formula, symmetry, system, theory, remark, result, experiment
OsRh31Ge16, Pm, (001) surface, r²SCAN, -, adsorption energy of H2O by r2SCAN -0.80 eV; adsorption energy of NH3 by r2SCAN -1.22 eV; adsorption energy of H2O less that of NH3 by r2SCAN 0.41 eV, -
ZrRuBeSi, F-43m, -, PBEsol, -, volume 14 Å³ per atom, -
Li3BaCaPN4, P21, -, "r2SCAN, of the electrons alone, at long wavelengths", -, refractive index 2.204; birefringence 0.057, -
magnesium oxide (MgO), Fm-3m, -, r²SCAN, -, density 3.60 g/cm³; cohesive energy 5.25 eV/atom, "density = 3.58 g/cm³ (Irtran 5), cohesive energy = 242 kcal/mol (heat of vaporization)"
ZnAl2SiN4, Pc, (210) surface, r²SCAN, -, surface energy 2.2 J/m², -
MnNi2, Immm, -, r²SCAN, -, formation energy -0.1 eV per atom, -
InZr3S6, P-31m, -, r²SCAN, -, formation energy -1.6 eV per atom, -
Pt8Be, I4/mmm, (411) facet, r²SCAN, -, surface energy 1.8 J/m², -
YAcSe3, Cmcm, -, r2SCAN+rVV10, -, volume 29 Å³ per atom, -
vanadium (V), Pm-3m, NSP calculation, r²SCAN, -, volume 13 Å³ per atom, V (Im-3m): volume = 13.94 Å³/atom (diffraction)
Sr3SnO, R-3m, -, r2SCAN+rVV10, -, density 4.83 g/cm³; energy above competing phases 21 meV/atom; cohesive energy 4.13 eV/atom, "Sr3SnO (perovskite type, Pm-3m): density = 4.78 g/cm³"
PbBi4Si5O18, Pm, -, G0W0 with spin-orbit coupling, -, calculated band gap 4.2 eV, -
CsY2Te3, P-6m2, -, r2SCAN+rVV10, -, volume 36 Å³ per atom, -
Pd4Pt4Bi, I4/mmm, (301) surface, RPBE, -, adsorption energy of O by RPBE 1.51 eV; adsorption energy of OH by RPBE 0.77 eV; adsorption energy of O less that of OH by RPBE 0.74 eV, -
YPdSb, Pnma, -, r2SCAN+rVV10, -, bulk modulus 103 GPa, -
Th11O12Te10, I4/mmm, -, HSE06, -, calculated band gap 0.9 eV, -
CaCe3Co4Si4, P4mm, -, r²SCAN, -, volume 18 Å³ per atom, -
In14NbTe14, P-1, (100) facet, r2SCAN+rVV10, may be polar, surface energy 0.3 J/m², -
HgGa4As4Se, R3m, -, r2SCAN+rVV10, -, density 6.05 g/cm³; energy above competing phases 17 meV/atom; cohesive energy 3.18 eV/atom, -
thortveitite (scandium disilicate), -, -, r²SCAN, -, formation energy -3.4 eV per atom, -
MgCdSi2P4, Pc, -, r2SCAN+rVV10, -, volume 21 Å³ per atom, -
Li31Zr16N31, P3m1, -, HSE06, -, calculated band gap with spin-orbit coupling 1.53 eV, -
Sr-åkermanite (strontium magnesium disilicate), -, (001) facet, band alignment in G0W0 (on r2SCAN's bands), -, ionisation energy by G0W0 at the most stable face 5.40 eV; electron affinity by G0W0 at the most stable face -2.38 eV, -
Zr4NbC5, I4/m, -, r²SCAN, -, bulk modulus 247 GPa, -
La3YO6, Ibca, -, PBE0, -, formation energy -3.6 eV per atom, -
La21Ga20, Cmmm, -, r2SCAN+rVV10, the magnetic order is undecided, net magnetic moment 0.1 μB per atom, -
tusionite (MnSn(BO3)2), -, -, r2SCAN+U, -, free energy of adsorbed OH 1.47 eV, -
Hf3Os2AgBi, I4/mmm, -, r²SCAN, -, formation energy -0.5 eV per atom, -
Mn2FeGa2Al, P4/nmm, "(113) surface, slab: large", r²SCAN, -, adsorption energy of H by r2SCAN -0.39 eV, -
NiAs-type titanium arsenide, -, -, r²SCAN, -, bulk modulus 125 GPa, -
Pb2HfS4, Pbam, (100) facet, r2SCAN+rVV10, perhaps lowered by a distortion, surface energy 0.4 J/m², -
NbRu3Ga4, Im-3m, -, r²SCAN, -, net magnetic moment 0.0 μB per atom, -